First-principles data

- hexagonal NbP in P-6m2, (0001) plane strained biaxially by -1.5%: GGA-PBEsol volume 15.3 Å³ per atom
- tetragonal Tl2InSbS4 in I-42m: LDA volume 25.7 Å³ per atom
- tetragonal BaFe2As2 in I4/mmm, -1.2% biaxial strain in the (001) plane: GGA-PBEsol volume 18.9 Å³ per atom; vs expt.: unstrained BaFe2As2 (I4/mmm): volume = 20.43 Å³/atom (293 K, diffraction)
- rhombohedral ordered Na0.8Li0.2F in R-3m, -0.5% axial strain in the [0001] direction: GGA-PBEsol volume 11.6 Å³ per atom
- Zn2SnGeO6 in R3: rigid-ion Morse (force field) volume 10.2 Å³ per atom
- monoclinic Tb6Co5In2Ga15 in C2/m: GGA-PBE volume 18.0 Å³ per atom
- rhombohedral Y3InN4 in R-3m: MACE-MPA-0 (machine-learned potential) volume 14.4 Å³ per atom
- cubic K3ScCl6 in Fm-3m: SCAN volume 31.0 Å³ per atom
- tetragonal SrRuO3 in I4/mcm, +3.6% axial strain in the [100] direction: MACE-MPA-0 (machine-learned potential) volume 12.7 Å³ per atom; vs expt.: unstrained SrRuO3 (Pnma): volume = 12.08 Å³/atom (diffraction)
- rhombohedral NiAg in R-3m: MACE-MPA-0 (machine-learned potential) volume 14.5 Å³ per atom
- monoclinic Fe2CoCu in P2/m, (001) plane strained biaxially by +1.2%: EAM (force field) volume 11.8 Å³ per atom
- trigonal MgZnAsF in P3m1, under an applied pressure of 6 GPa: r²SCAN volume 18.4 Å³ per atom
- cubic InN in F-43m, (001) plane strained biaxially by -3%: r²SCAN volume 15.2 Å³ per atom; vs expt.: unstrained InN (P63mc): volume = 15.39 Å³/atom (diffraction)
- zinc blende ZnO: LDA volume 11.5 Å³ per atom; vs expt.: ZnO (P63mc): volume = 11.80 Å³/atom (diffraction)
- CoNi2Cu in C2/m, +1% biaxial strain in the (001) plane: EAM (force field) volume 11.3 Å³ per atom
- orthorhombic FePd2Pt in Pmmm: EAM (force field) volume 13.8 Å³ per atom
- YPtBi in F-43m: CHGNet 0.3.0+D3(BJ) (machine-learned potential) volume 24.7 Å³ per atom
- α-TeO2 in P4_12_12: PET-OMAD-S (machine-learned potential) volume 14.5 Å³ per atom; vs expt.: volume = 14.70 Å³/atom (diffraction)
- HfTi4Se10 in P-3m1: PBE+D3(BJ) volume 21.2 Å³ per atom
- tetragonal PbCdH4 in P4/mmm, under an applied pressure of 2 GPa: LDA volume 11.4 Å³ per atom
- tetragonal HfAgGa2 in P4/mmm, (001) plane strained biaxially by +1.5%: SevenNet-0 (machine-learned potential) volume 18.0 Å³ per atom
- Co3AgCuIn in P3m1: MACE-MPA-0 (machine-learned potential) volume 13.9 Å³ per atom
- trigonal VTaNb2N4 in P3m1: r²SCAN volume 10.3 Å³ per atom
- hexagonal La5In3 in P6_3/mcm: GGA-PBE volume 34.2 Å³ per atom
- cubic SiP2: GGA-PBEsol volume 15.4 Å³ per atom; vs expt.: volume = 15.28 Å³/atom (diffraction)
- L21 FeCo2Ge: SevenNet-l3i5 (machine-learned potential) volume 11.8 Å³ per atom
- cubic Mn2O3: GGA-PBEsol volume 10.3 Å³ per atom; vs expt.: volume = 10.44 Å³/atom (diffraction)
- monoclinic ScGaAl2N4 in Pm, +2.25% axial strain in the [010] direction: PET-MAD-S 1.6 (machine-learned potential) volume 11.7 Å³ per atom
- BeAl in P-6m2: LDA volume 12.3 Å³ per atom
- Chevrel phase Mo6LiS8: LDA volume 17.2 Å³ per atom
- rhombohedral NiCr3O7 in R-3: PBE+U volume 11.5 Å³ per atom
- cubic ReSTe in F-43m, (001) plane strained biaxially by +0.75%: GGA-PBE volume 22.2 Å³ per atom; vs expt.: unstrained ReSTe (F-43m): volume = 21.11 Å³/atom (296 K, diffraction)